1. Sc₆GeS₅ (space group C2/m, monoclinic): HSE06 calculated energy gap 0.00 eV
2. Pd₄Zr₂HfSb₄ (space group Pm, monoclinic): HSE06 calculated energy gap 0.00 eV
3. CuGaGeTe4 (space group I-4): HSE06 calculated energy gap 0.79 eV
4. FeS₂O₈ (space group P1, triclinic): HSE06 calculated energy gap 0.46 eV
5. Ge₄Se₃S (space group P-1, triclinic): GW (G₀W₀@r2SCAN) calculated energy gap 1.61 eV; vs measured: GeS0.25Se0.75 (alloy, Pnma): band gap = 1.27 eV (nanostructure, diffuse reflectance)
6. WZn₂AgO₆ (space group C2/m, monoclinic): HSE06 calculated energy gap 1.87 eV
7. HgSrCl₆ (space group P-1, triclinic): HSE06 calculated energy gap 3.16 eV
8. AuCuTe (space group C2/m, monoclinic): r2SCAN+rVV10 calculated energy gap 0.00 eV
9. PtSc₂Si₂ (space group C2/m, monoclinic): HSE06 calculated energy gap 0.00 eV
10. BiCu2Te2 (space group P63/mmc): HSE06 calculated energy gap 0.00 eV
11. CaSr₂Se₃ (space group P-3m1, trigonal): HSE06 calculated energy gap 3.00 eV
12. C₁₄H₂₈N₄O₁₈S₂V₂ (space group P-1, triclinic): HSE06 calculated energy gap 4.00 eV
13. Mg₂SrH₆ (space group P4/mmm, tetragonal): HSE06 calculated energy gap 3.76 eV
14. C₆H₄BrNO₂ (space group P2₁/c, monoclinic): HSE06 calculated energy gap 4.30 eV
15. Al₄InIr₅ (space group P4/mmm, tetragonal): r2SCAN calculated energy gap 0.00 eV
16. YbNa₂P₂O₇ (space group P-1, triclinic): HSE06 calculated energy gap 2.00 eV
17. Mn₃Tl₅Cl₁₂ (space group P-62m, hexagonal): HSE06 calculated energy gap 0.00 eV
18. Ga₄CuPtY₂ (space group Amm2, orthorhombic): r2SCAN calculated energy gap 0.00 eV
19. TiV3Te8 (space group R-3m): HSE06 calculated energy gap 0.00 eV
20. Ni₂MgCl₆ (space group C2/m, monoclinic): HSE06 calculated energy gap 4.40 eV
21. Ba4PdSBr2 (space group P2/m): HSE06 calculated energy gap 0.00 eV
22. C₁₂H₁₁CdN₅O₆ (space group P-1, triclinic): HSE06 calculated energy gap 4.47 eV
23. SrLaFeSnO6 (space group Pc): HSE06 calculated energy gap 3.80 eV
24. MoPaLiO₄ (space group C2/m, monoclinic): HSE06 calculated energy gap 1.54 eV